Computed values

[DFT (PBEsol)] LaBiO3 [P21/c]: volume = 16.8 A^3/atom
[DFT (PBEsol)] monoclinic AuAsTe [C2/m]: volume = 24.4 A^3/atom
[r2SCAN meta-GGA] cubic Ta12SnAu3 [Fm-3]: volume = 17.9 A^3/atom
[r2SCAN+D3(BJ)] AgCdGaTe3 [Cm]: volume = 31.7 A^3/atom
[SevenNet-l3i5 (machine-learned potential)] tetragonal MgAlFe2Ni4C2 [I4/mmm]: volume = 11.0 A^3/atom
[SevenNet-l3i5 (machine-learned potential)] cubic ZnPb3S4 [Pm-3m]: volume = 24.9 A^3/atom
[HSE06+D3(BJ)] monoclinic MoTe2 [P21/m]: volume = 23.2 A^3/atom [experiment: MoTe2 (P63/mmc): volume = 24.96 Å³/atom (diffraction)]
[MACE-MPA-0 (machine-learned potential)] orthorhombic Cr9Co2Ir [Immm]: volume = 11.8 A^3/atom